At the r2SCANh level, HgZn4Si5As10 (space group #82) shows an average volume per atom of 21.8 Å^3/atom.
According to DFT-r2SCAN, ZnAl2SiN4 (space group #26) has an average volume per atom of 10.3 Å^3/atom.
At the r2SCAN+rVV10 level, BaSrSi (space group #216) shows an average volume per atom of 39.6 Å^3/atom.
According to DFT-r2SCAN, manganese germanium nitride (space group #122) has an average volume per atom of 11.8 Å^3/atom.
According to r2SCAN+rVV10, LiAuGa2Te4 (space group #115) has an average volume per atom of 29.5 Å^3/atom.
At the DFT-r2SCAN level, HfGe2 (space group Fddd) shows an average volume per atom of 17.6 Å^3/atom. Experiment gives HfGe2 (Cmcm) a volume of 18.03 Å³/atom (diffraction).
According to HSEsol, Hg2GaSCl2 (space group #12) has an average volume per atom of 31.7 Å^3/atom.
At the DFT-r2SCAN level, Ti3NbC2N2 (space group #166) shows an average volume per atom of 10.1 Å^3/atom.
According to DFT-r2SCAN, BaTa2Si4O14 (space group #7) has an average volume per atom of 14.6 Å^3/atom.
At the r2SCAN+rVV10 level, K3TeSe2Cl (space group Amm2) shows an average volume per atom of 32.7 Å^3/atom.
At the DFT-HSE06 level, BaSnIr2O6 (space group #148) shows an average volume per atom of 15.8 Å^3/atom.
According to DFT-r2SCAN, MgPtH2 (space group R-3m) has an average volume per atom of 10.8 Å^3/atom.
At the r2SCAN+rVV10 level, Sc2ZrTe3 (space group #166) shows an average volume per atom of 24.7 Å^3/atom.
According to HSEsol, CaHfO2 (space group #160) has an average volume per atom of 12.1 Å^3/atom.
At the DFT-PBEsol level, Hf4CN3 (space group #166) shows an average volume per atom of 11.6 Å^3/atom.
According to r2SCAN+rVV10, Pt3S (space group #139) has an average volume per atom of 16.9 Å^3/atom.
According to DFT-r2SCAN, sodium azide (space group #12) has an average volume per atom of 14.0 Å^3/atom.
According to DFT-r2SCAN, KBa3O2 (space group #59) has an average volume per atom of 47.2 Å^3/atom.
According to DFT-r2SCAN, Ca2Hg11Pb5 (space group #156) has an average volume per atom of 26.6 Å^3/atom.
At the DFT-r2SCAN level, NaCa2Ta2NbN6 (space group #12) shows an average volume per atom of 11.9 Å^3/atom.
According to DFT-r2SCAN, Ta4OsSi3 (space group #140) has an average volume per atom of 15.2 Å^3/atom.
According to DFT-r2SCAN, HfZrO (space group P21/c) has an average volume per atom of 15.6 Å^3/atom.
According to DFT-r2SCAN, delafossite CuInO2 (space group R-3m) has an average volume per atom of 13.7 Å^3/atom. Measurements on CuInO2 (R-3m) find a volume of 13.60 Å³/atom (diffraction).
At the r2SCAN+rVV10 level, Bi4MgS7 (space group P-3m1) shows an average volume per atom of 24.8 Å^3/atom.